Computed values

Ba2OsH6 (Fm-3m) by PBE => mass per unit volume 5.93 g/cc, cohesive energy 3.40 eV/atom
NaFeO3 (R-3), pH: 7 by a Pourbaix diagram (r²SCAN, with tabulated energies of ions and oxides) => aqueous decomposition free energy ΔG_pbx at 1.23 V and pH 7 0.17 eV/atom, atomic fraction lost to dissolution or gas evolution at pH 7 and 1.23 V (excluding O and H) 50 %, volume ratio of oxygen-containing solid products to the parent phase at pH 7 and 1.23 V 0.5
Ag2NiO2 (P-3m1) by r2SCAN => theoretical bandgap energy 0.00 eV [lab value: Ag2NiO2 (C2/m): band gap = 0 eV (a metal, no gap)]
ThOs2B3 (Cmmm) by r2SCAN => average volume per atom 12.2 Å3/atom
Ba8Sr5Au4Si2 (Immm) by PBE => mass per unit volume 4.67 g/cc, decomposition energy ΔEd (compound minus competing phases) 69 meV per atom, cohesive energy 2.74 eV/atom, DOS at EF 0.82 per eV per atom
CsFeSi2O6 (P1) by r²SCAN+U => average volume per atom 16.5 Å3/atom
NaBa3Ru2O9 (P6_3/mmc) by r2SCAN => ΔHf -2.12 eV/atom
TlAlTe2 (I4/mcm) by HSEsol => average volume per atom 30.1 Å3/atom
trigonal K2GeF6 by r2SCAN => mass per unit volume 3.50 g/cc, decomposition energy ΔEd (compound minus competing phases) -67 meV per atom, cohesive energy 4.21 eV/atom [lab value: density = 3.32 g/cm³]
Cs2PtH6 (Fm-3m) by r2SCAN => mass per unit volume 4.29 g/cc, decomposition energy ΔEd (compound minus competing phases) -97 meV per atom, cohesive energy 2.82 eV/atom
CoMnTe2 (Pccm) by r²SCAN+rVV10 => theoretical bandgap energy 0.32 eV
Ca3Ni7Si2 (R-3m) by r2SCAN => average volume per atom 14.6 Å3/atom
LiCa2Mg (Fm-3m) by r2SCAN => ΔHf -0.04 eV/atom
CsTlHfO3 (Cmcm) by PBEsol, quasi-harmonic to first order => PBEsol coefficient of linear thermal expansion (CLTE) at 300 K, averaged over the three axes 20.9 ppm/K, GGA-PBEsol mean Grüneisen coefficient at 300 K 1.20
CuZn (Cmmm) by r2SCAN => mass per unit volume 8.60 g/cc, decomposition energy ΔEd (compound minus competing phases) 12 meV per atom, cohesive energy 2.78 eV/atom, DOS at EF 0.25 per eV per atom [lab value: CuZn (zhanghengite, Pm-3m): density = 8.32 g/cm³ (calculated from X-ray cell)]
AgBe2AlTe4 (I-4) by HSE06 => theoretical Eg^dir 2.36 eV